DFT results

LiAgIn2Se4 [I-4] was studied in r2SCAN+rVV10, where its ρ equals 5.13 g/cm3, its energy relative to the most stable decomposition products equals 0 meV/atom and its atomization energy per atom equals 3.37 eV/atom. KTcBr₅ [C2/m] was studied in r2SCAN+rVV10 (remark: the magnetic order is undecided), where its magnetization M equals 0.4 Bohr magnetons per atom. Within r²SCAN, TiV₂B₂C [Cmmm] is found to have a ρ of 5.38 g/cm3, an energy relative to the most stable decomposition products of 29 meV/atom, an atomization energy per atom of 6.58 eV/atom and an electronic DOS g(EF) of 0.40 per eV per atom. Within r²SCAN, LaMnSiN [P4/nmm] is found to have a magnetization M of 0.0 Bohr magnetons per atom. VMoO₃F [Amm2] was studied in HSE06, where its bandgap calculated with the HSE06 hybrid functional equals 0.25 eV. Within r²SCAN, Mg₂CoH₅ [I4mm] (nonmagnetic calculation) is found to have a ΔEf of -0.3 eV/atom. In the lab, Mg2CoH5 (P4/nmm) shows a formation enthalpy of -215 kJ/mol. Ba₂MgF₆ [I4/mmm] was studied in DD-r2SCANH with spin-orbit coupling, where its theoretical band gap Eg equals 11.9 eV. Within r²SCAN, Li₂ThO₃ [Cmmm] is found to have a ρ of 5.98 g/cm3, an energy relative to the most stable decomposition products of 125 meV/atom and an atomization energy per atom of 5.88 eV/atom. SiPNCl₆ [C2/m] was studied in r2SCAN+D4, where its mean atomic volume equals 26 Å³ per atom. CuNi₂O₃ [C2/m] was studied in r2SCAN+U, where its theoretical minimum direct energy gap equals 1.42 eV. Li₃BN₂ [I4/mmm] was studied in r2SCAN+rVV10, where its theoretical minimum direct energy gap equals 3.39 eV. Within r2SCAN+U, Rb2CoF6 [Fm-3m] is found to have a mean atomic volume of 17 Å³ per atom. Experiment gives it a volume of 16.82 Å³/atom (diffraction).